When PbSi2C2Sn [P3m1] is calculated with r2SCAN meta-GGA, the average DOS within approximately ±0.4 eV of the Fermi level is 0.224 states/eV per atom.
When Y3TaO7 [C2221] (+1.5% biaxial strain in the (001) plane) is calculated with MACE-MPA-0 (machine-learned potential), the strain energy Es is 4.095 meV/atom and the mean in-plane stress σ∥ (positive = tensile) is 3.154 GPa.
As measured, unstrained In0.75Ga0.25As (alloy, F-43m) has a band gap of 0.57 eV (13 K, photoluminescence). When ordered In0.75Ga0.25As [R3m] (-0.8% biaxial strain in the (0001) plane) is calculated with HSE06 hybrid DFT, the calculated bandgap energy is 0.4 eV.
When NdY2O4Cl [P4/mmm] is calculated with DFT (PBE), the largest single-site spin moment (m_max) is 2.809 μ_B.